cubic antiperovskite lithium oxychloride | r²SCAN | bulk modulus 57 GPa
Rb$_{2}$Au$_{12}$Sn$_{7}$ in No. 147 | r²SCAN | formation enthalpy -0.19 eV/atom
Nb10Ge7 in P-31m | r²SCAN | G-modulus 97 GPa | Young's modulus E 247 GPa
LaIn$_{2}$Te$_{4}$ in No. 166, (0001) face | rev-vdW-DF2 | vacuum work function 4.39 eV
PbGe(BO$_{3}$)$_{2}$ in No. 148, (0001) face | r²SCAN (remark: may be polar) | specific surface energy 1.88 J m-2
SrSe$_{2}$O$_{5}$ (strontium diselenite) in No. 2, (100) face | r²SCAN | specific surface energy 0.36 J m-2
ScHf$_{6}$N$_{8}$ in No. 225 | r²SCAN | magnetization M 0.00 μB/atom
Ba$_{2}$In in No. 62 | r²SCAN+rVV10 (remark: the magnetic order is undecided) | magnetization M 0.11 μB/atom
TbAlSi$_{2}$O$_{7}$ in No. 14 | HSE (remark: 4f levels left out) | calculated band gap 6.92 eV
Nd$_{2}$IrCu in No. 11, V$_{Cu}^{×}$, Cu-rich growth conditions | r²SCAN | energy of formation 0.40 eV
Sc$_{2}$Pt$_{9}$Sb in No. 123, (001) face | r²SCAN+rVV10 | specific surface energy 1.70 J m-2
TiTa$_{2}$C$_{3}$ in No. 71, (103) face | GGA-PBEsol | vacuum work function 3.69 eV
Sr$_{23}$BeHf$_{4}$O$_{32}$ in No. 65 | r²SCAN | bulk modulus 88 GPa
Ce$_{2}$CuGa$_{3}$ in No. 156 | r²SCAN (remark: the magnetic order is undecided) | magnetization M 0.00 μB/atom
AgCdInSe3 in C2221 | r²SCAN+rVV10 | volume per atom 27.8 Å^3/atom
PbGaO(BO$_{3}$) in No. 62 | HSE | calculated band gap 4.36 eV
Hf$_{7}$WO$_{16}$ in No. 225 | r²SCAN | magnetization M 0.00 μB/atom
Ta$_{5}$W$_{4}$ in No. 139, (211) face | r²SCAN | vacuum work function 4.32 eV
Ca$_{3}$RhSn$_{3}$ in No. 12, V$_{Sn}^{×}$, Sn-rich growth conditions | r²SCAN | energy of formation 1.68 eV
YCuAs$_{2}$ in No. 129, (001) face | RPBE | CH$_{3}$ adsorption energy (RPBE) 0.85 eV
BaAlGe in P-6m2 | r²SCAN+rVV10 | bulk modulus 50 GPa
V$_{5}$O$_{9}$ in No. 1 | r²SCAN+U | formation enthalpy -2.50 eV/atom [lab value: V5O9 (P-1): formation enthalpy -3393 kJ/mol, or -2.512 eV/atom (powder, 298.15 K, combustion calorimetry)]
Y$_{3}$Sn$_{6}$N$_{11}$ in No. 100 | r²SCAN+rVV10 | magnetization M 0.00 μB/atom
HgGa$_{4}$As$_{4}$S in No. 160 | the study of doping limits (r²SCAN, against HSE06's band edges) | E$_{CBM}$ − E$_{pin}$ for n-type doping -0.08 eV | p-type Fermi-level pinning energy above the valence-band maximum 0.63 eV | larger of the n-type and p-type doping limits 0.63 eV
Hg$_{2}$CdTe$_{2}$S in No. 44 | r²SCAN+rVV10 | G-modulus 14 GPa | Young's modulus E 38 GPa
Ca3Cu3Ga8 in Immm, (013) surface | r²SCAN | specific surface energy 1.03 J m-2
Ca$_{4}$ZnIn$_{3}$ in No. 123 | r²SCAN | formation enthalpy -0.49 eV/atom
Pt$_{5}$Be$_{4}$Cd in No. 123 | DFT-LDA | magnetization M 0.00 μB/atom
ordered CsSe$_{0.5}$S$_{0.5}$ in No. 157 | r²SCAN | volume per atom 42.6 Å^3/atom
FeCo$_{4}$Ga$_{3}$ in No. 123, (104) face | r²SCAN | specific surface energy 1.92 J m-2
MgV2Ru3 in P-3m1, neutral V vacancy, V-rich | r²SCAN | energy of formation 3.50 eV
CsSbF6 in R-3 | r²SCAN | E$_{ST}$(h⁺) 1.663 eV | self-trapped hole level depth 4.38 eV